Computed values

* cubic BST50 (Fm-3m, no. 225), (001) plane strained biaxially by -2.4%: MACE-MPA-0 (machine-learned potential) E_strained − E_unstrained 16.28 meV atom⁻¹, mean biaxial stress (tension positive) -8.979 GPa
* WNbVSi6 (P2): DFT-LDA electronic DOS in a window of about ±0.2 eV centered on the Fermi energy 0.380 states/eV per atom
* zinc-blende AlP (F-43m), -0.8% biaxial strain in the (001) plane: HSE06 hybrid DFT computed band-gap energy 2.29 eV; vs expt.: unstrained AlP (F-43m): band gap 2.45 eV (300 K, indirect absorption edge)
* tetragonal Co3Rh3MoTi (P4mm, no. 99): PET-OMat-S (machine-learned potential) lowest zone-centre optic mode frequency (negative when imaginary) 139.7 cm^-1
* diamond (carbon), ε_[001] = +4.5%, uniaxial: GW (G0W0 from PBE) computed band-gap energy 4.84 eV; vs expt.: unstrained C (diamond, Fd-3m): band gap 5.48 eV (298 K)
* AlB3N2P2 (P3m1): DFT (PBEsol) computed band-gap energy 0.80 eV
* triclinic Al7As3PSb3 (P1, no. 1): PET-OMat-S+D3(BJ) (machine-learned potential) mean atomic volume 24.8 Å3/atom
* orthorhombic CrLiNaO4 (Cmcm, no. 63): DFT (PBEsol) mean atomic volume 12.5 Å3/atom
* monoclinic Ga3As2Sb (Cm, no. 8): r2SCAN meta-GGA heat of formation -0.35 eV/atom
* TiS2 (P-3m1): r2SCAN+rVV10 electronic DOS in a window of about ±0.2 eV centered on the Fermi energy 0.102 states/eV per atom
* hexagonal ordered RuSn0.5Si0.5 (P-6m2, no. 187): DFT (PBEsol) ρ_calc 8.352 g/cm³, mean nearest-neighbour distance 2.572 Å, lattice parameter a 5.447 Å, length of lattice vector c 8.100 Å, mean bond length between the Ru site and its 10 nearest neighbours 2.660 Å
* monoclinic FeAuTe2 (Cm, no. 8), +4.5% [100] uniaxial strain, lateral dimensions fixed: SevenNet-0 (machine-learned potential) (remark: doubtful) E_strained − E_unstrained 9.885 meV atom⁻¹, σ (uniaxial, tension positive) 2.463 GPa
* 3R-copper(I) aluminate, (0001) plane strained biaxially by +0.8%: r2SCAN meta-GGA average electron effective mass 0.72 mₑ
* monoclinic ordered AlAs0.25Sb0.75 (Cm, no. 8), (010) plane strained biaxially by +0.75%: GLLB-SC directionally averaged hole effective mass (harmonic mean) 0.232 mₑ
* rhombohedral Zn2PBr (R3m, no. 160): PBE+D3(BJ) lowest zone-centre optic mode frequency (negative when imaginary) 48.06 cm^-1
* tetragonal Cu2BaS2 (I4/mmm, no. 139), +2% [100] uniaxial strain, lateral dimensions fixed: PBE+D3 computed band-gap energy 0.34 eV; vs expt.: unstrained Cu2BaS2 (α, Pnma): band gap 2.3 eV
* rhombohedral iron sesquioxide (R-3c, no. 167): DFT (PBE) electronic DOS in a window of about ±0.2 eV centered on the Fermi energy 0.784 states/eV per atom, spin polarization P close to the Fermi level -99.32 %, maximum site-projected spin moment 0.863 μ_B; vs expt.: Fe2O3 (hematite, R-3c): ordered moment 4.9 μB (for Fe, bulk)
* orthorhombic Fe2MnGe2 (Pbcm, no. 57): DFT (PBE) lattice parameter a 7.438 Å, lattice parameter b 7.091 Å, length of lattice vector c 5.065 Å
* CoIn3 (P63/mmc): DFT-LDA (remark: doubtful: it includes the strain energy of another functional's geometry) heat of formation 0.30 eV/atom
* orthorhombic AlGa3P2As2 (Fmm2, no. 42): HSE06@PBE computed band-gap energy 1.88 eV
* NaCl-type sodium iodide, (111) plane strained biaxially by +0.5%: TPSS mean atomic volume 34.6 Å3/atom; vs expt.: unstrained NaI (Fm-3m): volume 33.90 Å³/atom (diffraction)
* orthorhombic zirconium diselenide (Pca21, no. 29): HSE06 hybrid DFT computed minimum direct band gap 1.584 eV; vs expt.: ZrSe2 (P-3m1): smallest direct gap 1.61 eV
* rhombohedral ordered Mg0.4Zn0.6O (R3m, no. 160), ε_[0001] = -1%, uniaxial: mBJ directionally averaged hole effective mass (harmonic mean) 1.410 mₑ
* tetragonal ordered Hf0.5Zr0.5O2 (P-4m2, no. 115), (001) plane strained biaxially by +4.5%: DFT (PBEsol) lowest zone-centre optic mode frequency (negative when imaginary) -96.01 cm^-1, average high-frequency dielectric constant 5.461